DFT results

crystal	space group	case	expt.	functional	remark	result
KBiS2	R-3m	-	-	r2SCAN+rVV10	-	energy of the cheapest swap of two unlike atoms 1.15 eV
Lu$_{7}$Bi$_{8}$RhO$_{32}$	C2	(1 0 $\bar{1}$) facet	-	r2SCAN meta-GGA	-	surface energy 1.11 J/m²
GaAl35As18P18	Pm	-	-	r2SCANh	-	volume 21.6 Å³ per atom
In3VO7	P21/c	-	-	r2SCAN+U	-	magnetic moment 0.00 μB per atom
AgMg$_{2}$InSe$_{4}$	Pmn2$_{1}$	(1 1 0) facet	-	r2SCAN+rVV10	-	surface energy 0.47 J/m²
rhombohedral Sb	R-3m	-	shear modulus 19.8 GPa, Young's modulus 77.9 GPa (298 K)	r2SCAN+rVV10	-	shear modulus 27 GPa; Young's modulus 66 GPa
spinel ZnSc$_{2}$Se$_{4}$	-	-	band gap 1.35 eV (powder, diffuse reflectance)	r2SCAN meta-GGA	-	calculated band gap 0.52 eV
ZnGaPS	R3m	-	-	G0W0 with spin-orbit coupling	-	calculated band gap 3.00 eV
Heusler Cu2ZrAl	Fm-3m	-	-	r2SCAN meta-GGA	-	density 6.83 g/cm³; energy above competing phases 8 meV/atom; cohesive energy 4.66 eV/atom; states at Fermi level 0.30 per eV per atom
Sc$_{5}$Ga$_{6}$	Cmmm	-	-	r2SCAN meta-GGA	-	density 4.96 g/cm³; energy above competing phases 26 meV/atom; cohesive energy 4.03 eV/atom; states at Fermi level 0.64 per eV per atom
TcPb31Se32	I4/mmm, #139	-	-	r2SCAN+rVV10	-	volume 28.7 Å³ per atom
LaFe$_{3}$Al$_{2}$	Cmmm	(2 0 1) facet	-	r2SCAN meta-GGA	-	work function 3.59 eV
MgNbN$_{2}$	P6$_{3}$/mmc	-	-	r2SCAN meta-GGA	-	density 5.81 g/cm³; energy above competing phases 60 meV/atom; cohesive energy 5.68 eV/atom; states at Fermi level 0.33 per eV per atom
PdAuIn$_{2}$	P$\bar{3}$m1	(10$\bar{1}$0) facet	-	RPBE	relaxed again to a volume 9% larger than its try's	adsorption energy of CO by RPBE -0.20 eV; adsorption energy of COOH by RPBE 0.06 eV; adsorption energy of CO less that of COOH by RPBE -0.25 eV
Ta3W4	I4/mmm	slab: large	-	RPBE	-	adsorption energy of H by RPBE -0.86 eV; adsorption energy of OH by RPBE -1.312 eV; adsorption energy of H less that of OH by RPBE 0.45 eV
YZr$_{3}$N$_{4}$	R$\bar{3}$m	(01$\bar{1}$8) facet	-	RPBE	on (01−18), next to N, Y and Zr	energy of N2's fragments side by side in RPBE 2.05 eV